First-principles data

1. CdHgSe2 (R3m): B3PW91 calculated smallest direct gap 0.521 eV
2. WPtS₄ (P2/m, No. 10): r2SCAN+rVV10 calculated band gap 0.00 eV
3. B2 CoFe (Pm-3m), +2.4% uniaxial strain along [001]: MEAM (force field) volume 11.7 Å³/atom; vs measured: unstrained CoFe (Pm-3m): volume 11.66 Å³/atom (diffraction)
4. ordered SnSSe₀.₅Te₀.₅ (P3m1, No. 156): revPBE+D3(BJ) density of states within about 0.2 eV of the Fermi level 0.237 states/eV per atom
5. CuAu-type NaBi: PBE+D3 density of states within about 0.2 eV of the Fermi level 0.358 states/eV per atom, mean Fermi velocity 11.07 10⁵ m/s
6. In₆GaP₅As₂ (I4mm, No. 107): r²SCAN volume 21.2 Å³/atom
7. BaPd2P2 (P4/mmm): revPBE density of states within about 0.2 eV of the Fermi level 0.275 states/eV per atom
8. BaNiF4 (Cmc21): LAK largest spin moment on one atom 1.796 μB; vs measured: ordered moment 1.96 μB (orthorhombic, for Ni, 4.2 K)
9. CdCl2-type NiCl₂, -3% biaxial strain in (0001), no Poisson relaxation: PBE+D3(BJ) mean distance to the nearest neighbour 2.356 Å, shortest distance from Cl to its first shell of neighbours 2.356 Å, longest distance from Cl to its first shell of neighbours 2.356 Å
10. cubic RbPbBr₃, in the CsPbBr₃ lattice: GGA-PBEsol shear modulus (Hill average) 7.99 GPa, Young's modulus (Hill average) 21.26 GPa, elastic constant C11 51.05 GPa, elastic constant C12 5.86 GPa, elastic constant C44 3.27 GPa
11. RbAgS (P4/nmm, No. 129): PET-MAD-S 1.6 (machine-learned potential) lowest optical phonon at the zone centre (negative if imaginary) 57.40 cm⁻¹
12. YSc₂N₃ (I4/mmm, No. 139), (001) biaxial strain, ε = +0.8%: HSEsol calculated band gap 0.94 eV